First-principles data

Ti2MnGaSi3 (space group Cmcm)
functional: PBE
E_f: -0.48 eV atom⁻¹

Ti3Co3GeSi2 (space group P-62m)
functional: optB86b-vdW
mean density of states in a window of roughly ±0.2 eV centred on E_F: 0.783 states/eV per atom

cubic perovskite BiFeO3
functional: PBEsol
volume per atom: 11.0 Å3/atom
expt.: BiFeO3 (R3c): volume 12.36 Å³/atom (296 K, diffraction)

Cs2HgI4 (space group P2_1)
functional: r2SCAN
remark: doubtful: it includes the strain energy of another functional's geometry
E_f: -1.37 eV atom⁻¹

MnFePtPd (space group Pmmm), at 5 GPa
functional: PBEsol
magnetic moment: 0.00 Bohr magnetons per atom

TiO2(B), +3.6% uniaxial strain along [001]
functional: PBE
lattice constant a: 12.16 Å
length of lattice vector b: 3.739 Å
c lattice constant: 6.864 Å
calculated density: 3.572 g/cc
mean nearest-neighbour (NN) spacing: 1.862 Å
minimum first-shell distance around Ti: 1.784 Å
expt.: TiO2 (C2/m): a = 12.197, b = 3.754, c = 6.535 Å (on the paper's own axes); unstrained TiO2 (TiO2(B), monoclinic, C2/m): density 3.73 g/cm³

zinc-blende MgSe (space group F-43m)
functional: r2SCAN
remark: without LO-TO splitting
highest Γ-point phonon frequency: 274 cm⁻¹

Zn3S2Se (space group P3m1)
functional: GLLB-SC
effective mass of electrons: 0.17 m₀

Zr3CN2 (space group C2/m), C2/m order with 44% unlike pairs
functional: LDA
remark: doubtful: it includes the strain energy of another functional's geometry
E_f: -1.79 eV atom⁻¹

NaY2CuS4 (space group Cmcm)
functional: r2SCANh
calculated min. direct gap: 1.844 eV

MoTe2, 2D slab
functional: PBEsol
CBM depth below vacuum: 3.00 eV

Y2ScInN4 (space group R3m), -2.4% biaxial strain in the (11-20) plane
functional: PBEsol
volume per atom: 12.6 Å3/atom

Cd3F2Br2Cl2 (space group Fmmm), +1% uniaxial strain along [001]
functional: LDA
volume per atom: 26.9 Å3/atom

Li5Cr4CoO10 (space group R-3m)
functional: PBE+U
volume per atom: 9.0 Å3/atom

alpha-quartz SiO2, -1% biaxial strain in the (0001) plane
functional: PBE
volume per atom: 13.2 Å3/atom
expt.: unstrained SiO2 (P3121): volume 12.56 Å³/atom (diffraction)

CuBiH4 (space group Cmmm), at 4 GPa
functional: r2SCAN
total density of states (TDOS) at E_F: 0.203 states/eV per atom

WO3 (space group R-3c), on the lattice of TeO3
functional: PBE0@PBE
calculated E_gap: 3.66 eV
expt.: WO3 (P21/c): band gap 2.7 eV (n-type)

TiMo2TaO8 (space group Pmm2)
functional: r2SCAN+rVV10
mean density of states in a window of roughly ±0.4 eV centred on E_F: 0.328 states/eV per atom

VTi2S2Se4 (space group C2/m)
functional: PBE+D3(BJ)
average distance from the Ti site to its 6 nearest neighbors: 2.507 Å

LiBaScTeO6 (space group F-43m)
functional: PBE
calculated density: 5.520 g/cc
mean nearest-neighbour (NN) spacing: 2.114 Å
lattice constant a: 7.920 Å
average distance from the Sc site to its 12 nearest neighbors: 2.800 Å

Cu2V3S6Te (space group P-62m)
functional: PBEsol
calculated E_gap: 0.00 eV

AlGaN2 (space group P3m1)
functional: PET-MAD-S 1.6 (machine-learned potential)
remark: without LO-TO splitting
highest Γ-point phonon frequency: 712 cm⁻¹

BaSrGa4Te8 (space group C2)
functional: PET-OMat-S (machine-learned potential)
remark: without LO-TO splitting
highest Γ-point phonon frequency: 221 cm⁻¹

AlAs
functional: PBE0
calculated min. direct gap: 3.623 eV
expt.: smallest direct gap 3.13 eV

ScAlN2 (space group R-3m), +1% uniaxial strain along [11-20]
functional: optB88-vdW
calculated E_gap: 0.86 eV

SnSSe (space group P3m1), +1.6% biaxial strain in the (0001) plane
functional: SevenNet-0+D3(BJ) (machine-learned potential)
volume per atom: 23.9 Å3/atom

HfWCo (space group Fmmm), -1.5% biaxial strain in the (100) plane
functional: CHGNet 0.3.0 (machine-learned potential)
volume per atom: 15.5 Å3/atom

Ti3Ta3Al2C4 (space group P-3m1), +0.8% biaxial strain in the (11-20) plane
functional: MACE-MPA-0 (machine-learned potential)
energy relative to the unstrained structure: 1.954 meV atom⁻¹
average in-plane normal stress (+ tensile, − compressive): 2.989 GPa

YBiGaN3 (space group P3m1)
functional: PET-OMAD-S (machine-learned potential)
lowest q = 0 optical phonon frequency ν_opt (minus sign if imaginary): 44.24 cm⁻¹

MnCoSe (space group F-43m), on the lattice of MnCoTe
functional: PBEsol
lowest q = 0 optical phonon frequency ν_opt (minus sign if imaginary): 140.7 cm⁻¹

Sb8Te3Se9 (space group Pm), +1% uniaxial strain along [010], other dimensions held
functional: PBE+D3(BJ)
mean nearest-neighbour (NN) spacing: 2.727 Å
minimum first-shell distance around Te: 2.942 Å
distance from Te to its farthest first-shell neighbor: 2.966 Å

ZrCl4 (space group P2/c), -2% uniaxial strain along [100]
functional: r2SCAN+rVV10
remark: doubtful
harmonic mean of the directional hole effective masses: 1.872 m₀